| Compound | Space group | System | Functional | Remark | Result | measured |
|---|---|---|---|---|---|---|
| PbFCl-type bismuth oxybromide | - | ε_[100] = +0.75%, uniaxial | DFT-LDA | - | average electron effective mass 0.38 m_e | - |
| Rb2GeS3 | C2/m | - | HSE06@PBE | - | computed direct band gap 3.401 eV | - |
| ZrNb3C2N2 | P-3m1 | ordered P-3m1 structure with 25% unlike-atom pairs | SevenNet-l3i5 (machine-learned potential) | - | vt (polycrystal) 4.340 km s⁻¹; elastic Debye temperature θD 637.5 K | - |
| CdZnSeTe | P3m1 | - | SevenNet-0 (machine-learned potential) | - | min. optical phonon freq. at Γ (imag. as negative) 39.56 cm^-1 | - |
| Ru-Ni-Ag compound RuNiAg2 | P4/mmm | - | RPBE | - | volume per atom 16 Å³ per atom | - |
| rock-salt barium sulfide | - | - | GGA-PBEsol | - | volume per atom 32 Å³ per atom | volume = 32.58 Å³/atom (diffraction) |
| silver iron nickel oxide Ag2FeNi3O8 | R-3m | - | MACE-MPA-0 (machine-learned potential) | - | Hill shear modulus 30.54 GPa; Hill-averaged Young's modulus 85.20 GPa; second-order elastic constant C11 189.8 GPa; second-order elastic constant C12 114.7 GPa; second-order elastic constant C13 102.0 GPa; second-order elastic constant C33 199.0 GPa | - |
| cubic potassium bismuthide | - | - | DFT-LDA | - | computed band gap 0.5 eV | - |
| AuSbAsCl | R3m | - | MACE-MPA-0 (machine-learned potential) | doubtful: it relaxed to a cell whose proportions differ from the given one's by over 8% | formation energy per atom -0.1 eV/atom | - |
| TaNb3As2P2 | Pmm2 | -1.2% biaxial strain in the (001) plane | PET-MAD-S 1.6 (machine-learned potential) | - | energy difference ΔE with respect to the unstrained lattice 4.614 meV atom⁻¹; mean biaxial stress (tension positive) -3.760 GPa | - |
| strontium zirconium tin oxide Sr2ZrSnO6 | P4/mmm | - | GGA-PBE | - | computed direct band gap 2.962 eV | - |
| SnSi2Ge3 | I-4m2 | biaxial ε∥ = +3%, (001) plane | DFT-LDA | - | volume per atom 23 Å³ per atom | - |